Calculated properties

## RbNa2TaSe4 (No. 121), under 4 GPa
LC-ωPBE+SOC results
calculated min. direct gap: 7.432 eV

## K2SrSnS4 (No. 121)
PBEsol results
calculated min. direct gap: 2.413 eV

## SnZnSe2 (No. 186)
LDA results
calculated min. direct gap: 0.737 eV

## GaAl2N2P (No. 8), biaxially strained by +2.4% in the (100) plane, cell otherwise fixed
B3LYP results
calculated min. direct gap: 1.930 eV

## LaIrH6 (No. 166), under biaxial strain of +2.4% in the (11-20) plane
vdW-DF3-opt1 results
calculated min. direct gap: 2.790 eV

## LaCuOSe (No. 129)
DD-RSH-CAM+SOC results
calculated min. direct gap: 3.223 eV
lab value: band gap = 2.8 eV (direct)

## LiMgInO3 (Imm2)
HSE06 results
calculated min. direct gap: 4.506 eV

## anatase HfO2 (I41/amd), +2% uniaxial strain along [001]
BEEF-vdW results
calculated min. direct gap: 4.814 eV
lab value: unstrained HfO2 (monoclinic, P21/c): smallest direct gap = 5.61 eV (powder, 300 K, diffuse reflectance)

## Al8NP7 (No. 115), under 1.5 GPa
TPSSh results
calculated min. direct gap: 1.568 eV

## SbInS3 (No. 161)
PBEsol results
calculated min. direct gap: 1.184 eV

## FeSeS (Pmn21)
vdW-DF-C09 results
calculated min. direct gap: 0.843 eV

## Si2S3O (No. 5), under biaxial strain of +3% in the (010) plane
HSE12s results
calculated min. direct gap: 4.535 eV
strain-induced change in total energy: 10.17 meV/atom
half-trace of the in-plane stress tensor (compression negative): 2.527 GPa